Computed values

With DFT (PBE), we obtain for Pb2SnTiO6 (space group #99) (input geometry with Cm symmetry) a calculated direct band gap of 2.281 eV.
With DFT (PBE), we obtain for FeTeSe (space group #31) a calculated direct band gap of 0.655 eV.
With HSE06@PBE, we obtain for GaAlN2 (space group Pmn21) (-1.2% uniaxial strain along [100]) a calculated direct band gap of 4.010 eV.
Calculations on Al4SbPAs2 (space group Pm) (-2% biaxial strain in the (001) plane) with DFT (PBE) yield a calculated direct band gap of 0.573 eV.
With DFT (r2SCAN), we obtain for InTiCN (space group #160) a calculated direct band gap of 1.085 eV.
With DFT (PBEsol), we obtain for sodium tetrathioantimonate (space group #217) a calculated direct band gap of 1.847 eV.
As measured, SiC (cubic, F-43m) has a smallest direct gap of 6.0 eV (300 K). Calculations on 4H-carborundum (space group #186) with DFT (PBE) yield a calculated direct band gap of 3.330 eV.
With DFT (PBEsol), we obtain for CdZn2O3 (space group #8) (remark: doubtful: the gap is so narrow that the bands may be crossed or inverted) a calculated direct band gap of 0.066 eV.
With hybrid DFT (HSE06), we obtain for GaAl7P8 (space group Pm) (+1% uniaxial strain along [010]) a calculated direct band gap of 2.452 eV.
With DFT (PBEsol), we obtain for SnSiS2Se2 (space group C2) (+4.5% biaxial strain in the (001) plane, other dimensions held) a calculated direct band gap of 1.762 eV.
Calculations on CdIn2Se2Te2 (space group #5) ([100] axis strained uniaxially by -3%) with DFT (LDA) yield a calculated direct band gap of 0.394 eV.
Calculations on InGaAl2O6 (space group R3) with HSE06@PBE yield a calculated direct band gap of 4.793 eV.
With HSE06@PBE, we obtain for Zn4S3Se (space group P3m1) (+1.5% biaxial strain in the (0001) plane, other dimensions held) a calculated direct band gap of 2.647 eV.
With DFT (r2SCAN), we obtain for ordered K0.5Li0.5Ta0.5Nb0.5Se3 (space group #146) a calculated direct band gap of 0.707 eV.
Calculations on Rb4SnO4 (space group #2) with DFT (PBE) yield a calculated direct band gap of 2.226 eV.
With mBJ, we obtain for K6ZnSe4 (space group #186) (pressure: 0.5 GPa) a calculated direct band gap of 3.983 eV.
With PBE0@PBE, we obtain for ordered Sn0.5Ge0.5F4 (space group #12) ([010] axis strained uniaxially by +1%) a calculated direct band gap of 6.714 eV.
In the lab, C (Fd-3m) shows a smallest direct gap of 7.3 eV (diamond, Γ25'v to Γ15c). Calculations on cubic diamond (carbon) with optB88-vdW yield a calculated direct band gap of 5.635 eV.
With HSE06@PBE, we obtain for K3TaNb2O9 (space group Cm) (-1% biaxial strain in the (100) plane) a calculated direct band gap of 4.278 eV.
Measurements on In2O3 (Ia-3) find an optical gap of 3.75 eV (undoped). Calculations on bixbyite In2O3 (space group Ia-3) with HSE06@PBE yield a calculated direct band gap of 2.283 eV.
With vdW-DF-cx, we obtain for ordered W0.5Mo0.5Se1.5Te0.5 (space group #156) a calculated direct band gap of 0.887 eV.
With DFT (LDA), we obtain for ScB7N8 (space group #38) a calculated direct band gap of 1.590 eV.
Calculations on a sheet of BiSbSeTe2 with revPBE yield a calculated direct band gap of 1.087 eV.
Measurements on MoSe1.5Te0.5 (alloy, P63/mmc) find an optical gap of 1.42 eV (1 layer, photoluminescence peak). Calculations on ordered MoSe1.5Te0.5 (space group #156) (-2.4% (0001) biaxial strain) with HSE06@PBE yield a calculated direct band gap of 1.613 eV.